Within DFT (PBEsol), SnCu$_{2}$La$_{2}$ (space group Cmmm, #65) is found to have a density of 7.500 g/cm³, a mean distance to the nearest neighbour of 2.802 Å, a lattice constant a of 4.423 Å, a lattice constant b of 14.04 Å, a lattice constant c of 3.734 Å and a mean distance from the La site to its 6 nearest neighbours of 3.056 Å.
Within DFT (PBEsol), IrLaSb$_{2}$ (space group P4/nmm, #129) is found to have a lowest optical phonon at the zone centre (negative if imaginary) of 60.38 cm⁻¹.
Within MACE-MPA-0 (machine-learned potential), Zr$_{2}$Hg$_{3}$Cs$_{2}$S$_{8}$ (space group P$\bar{1}$, #2) is found to have a shear modulus (Hill average) of 6.02 GPa, a Young's modulus (Hill average) of 15.43 GPa, a Poisson's ratio (Hill average) of 0.281, a longitudinal speed of sound in a polycrystal of 2.118 km/s, a transverse speed of sound in a polycrystal of 1.168 km/s and an elastic Debye temperature of 121.1 K.
Sb$_{3}$Se$_{2}$ (space group R$\bar{3}$m, #166) (under biaxial strain of -2.4% in the (0001) plane) was studied in SevenNet-l3i5 (machine-learned potential), where its volume equals 28 Å³ per atom.
AgScPbO4 (space group I-4) was studied in DFT (PBEsol) (remark: doubtful: it relaxed to a cell whose proportions differ from the given one's by over 8%), where its hole mass (harmonic mean over directions) equals 3.703 m_e.
Within r2SCAN meta-GGA, ordered Cd$_{0.75}$Hg$_{0.25}$SbAs$_{0.75}$P$_{0.25}$ (space group R3m, #160) is found to have a calculated band gap of 0.0 eV.
anticotunnite magnesium germanide was studied in DFT (PBEsol), where its volume equals 20 Å³ per atom.
Within MACE-MPA-0 (machine-learned potential), Pb$_{3}$CdSe$_{3}$Te (space group R3m, #160) is found to have a volume of 35 Å³ per atom.
Within r2SCAN meta-GGA, Co$_{4}$Mn$_{3}$Ge$_{2}$ (space group P$\bar{3}$m1, #164) is found to have an elastic constant C13 of 65.24 GPa, an elastic constant C33 of 339.8 GPa, an elastic constant C44 of 77.40 GPa, a largest spin moment on one atom of 3.408 μB, a Poisson's ratio (Hill average) of 0.254 and a longitudinal speed of sound in a polycrystal of 5.422 km/s.
Within r2SCAN meta-GGA, Bi$_{3}$Pd$_{4}$Zr$_{3}$As (space group I222, #23) is found to have a hole mass (harmonic mean over directions) of 0.396 m_e, a highest zone-centre vibration of the computed cell of 211.4 cm⁻¹ and an energy of mixing from Zr3Pd4As4 and Zr3Pd4Bi4 in the I-42m structure of 29.33 meV/atom.
Within AM05, TiSi$_{5}$C$_{6}$ (space group P3m1, #156) is found to have a formation energy of -0.2 eV per atom.
Within AM05, WTiGe$_{2}$Si$_{2}$ (space group F222, #22) is found to have a volume of 14 Å³ per atom.
SnGaInSrO$_{6}$ (space group R3, #146) (in the unit cell of SrAlInSnO$_{6}$) was studied in HSE06 hybrid DFT, where its calculated band gap equals 3.6 eV.
Within r2SCAN meta-GGA, cubic caesium calcium bromide (+1% [001] uniaxial strain) is found to have a volume of 38 Å³ per atom.
Sn$_{2}$TaTi$_{3}$ (space group P$\bar{3}$m1, #164) was studied in WC, where its density of states within about 0.2 eV of the Fermi level equals 0.752 states/eV per atom.
GaSbO$_{4}$ (gallium antimonate) (space group C2/m, #12) (in the unit cell of ScSbO$_{4}$) was studied in DFT (PBEsol), where its calculated smallest direct gap equals 0.623 eV.
Within DFT-LDA, hexagonal chromium disilicide is found to have a volume of 11 Å³ per atom. In experiments on it, the volume is 12.02 Å³/atom (diffraction).
ordered NaInS$_{1.5}$Se$_{0.5}$ (space group C2, #5) was studied in PET-MAD-S 1.6 (machine-learned potential), where its shear modulus (Hill average) equals 9.39 GPa, its Young's modulus (Hill average) equals 25.60 GPa, its Poisson's ratio (Hill average) equals 0.363, its longitudinal speed of sound in a polycrystal equals 3.571 km/s, its transverse speed of sound in a polycrystal equals 1.656 km/s and its elastic Debye temperature equals 184.4 K.
Within HSE06 hybrid DFT, Ni$_{2}$HfSi$_{2}$ (space group I4/mmm, #139) (external pressure of 15 GPa) (remark: without LO-TO splitting) is found to have a highest zone-center phonon frequency of 569 cm⁻¹.
Al$_{4}$PtSi (space group P4/mmm, #123) was studied in HSE12s, where its calculated band gap equals 0.0 eV.
In$_{3}$Y$_{6}$PN$_{2}$ (space group C2/m, #12) was studied in DFT-LDA, where its density of states within about 0.4 eV of the Fermi level equals 0.511 states/eV per atom.
AgInAs$_{2}$ (space group P2/m, #10) was studied in HSE06 hybrid DFT (remark: doubtful: it relaxed to a cell whose proportions differ from the given one's by over 8%), where its volume equals 23 Å³ per atom.
ordered CsK$_{0.5}$Rb$_{0.5}$Se$_{0.5}$S$_{0.5}$ (space group I2$_{1}$2$_{1}$2$_{1}$, #24) was studied in HSE06 hybrid DFT, where its volume equals 44 Å³ per atom.
TaLaBa$_{2}$O$_{6}$ (space group R$\bar{3}$, #148) (+1.6% [1$\bar{1}$00] uniaxial strain) was studied in ωB97X (remark: doubtful: the cells may differ in a second way, such as a distortion that only some of them made, so their differences needn't come from the stated change), where its calculated band gap equals 10.2 eV.
ordered Mg$_{0.25}$Cd$_{0.75}$O (space group P$\bar{4}$3m, #215) (+1.5% [110] uniaxial strain) was studied in HSE12 (remark: without LO-TO splitting), where its highest zone-center phonon frequency equals 510 cm⁻¹.
Y3LuAg2O4 (space group Amm2) was studied in r2SCAN meta-GGA, where its density of states within about 0.4 eV of the Fermi level equals 0.177 states/eV per atom, its highest zone-centre vibration of the computed cell equals 603.9 cm⁻¹ and its energy of mixing from Y2AgO2 and Lu2AgO2 in the I4/mmm structure equals 2.098 meV/atom.
HgAg$_{2}$GeS$_{3}$Te (space group Cm, #8) ((001) plane strained biaxially by +3%, remaining dimensions unchanged) was studied in r2SCAN meta-GGA (remark: without LO-TO splitting), where its highest zone-center phonon frequency equals 335 cm⁻¹.
Within DFT (PBEsol), BaAlGaB2O7 (space group R3) (+2.4% uniaxial strain along [11-20], other dimensions held) is found to have an energy relative to the unstrained cell of 4.524 meV/atom and a uniaxial stress, positive in tension of 3.970 GPa.
In$_{3}$BN$_{4}$ (space group P$\bar{4}$3m, #215) was studied in PET-OMat-S (machine-learned potential), where its shear modulus (Hill average) equals 77.97 GPa, its Young's modulus (Hill average) equals 199.7 GPa, its highest zone-centre vibration of the computed cell equals 654.0 cm⁻¹, its energy of mixing from BN and InN in the F-43m structure equals 302.1 meV/atom, its Poisson's ratio (Hill average) equals 0.281 and its longitudinal speed of sound in a polycrystal equals 6.200 km/s.
MgRbAsBrCl$_{5}$ (space group P1, #1) was studied in r²SCAN+SOC, where its formation energy equals -1.5 eV per atom.
Within evGW0@r²SCAN, LaScO$_{3}$ (lanthanum scandate) (space group P2$_{1}$/m, #11) is found to have a calculated band gap of 5.5 eV. In experiments on LaScO3 (Pnma), the band gap is 6.0 eV (onset of optical conductivity).
Within GLLB-SC, GaIn$_{2}$P$_{3}$ (space group P3m1, #156) (under biaxial strain of -1.5% in the (0001) plane) is found to have a calculated smallest direct gap of 1.360 eV.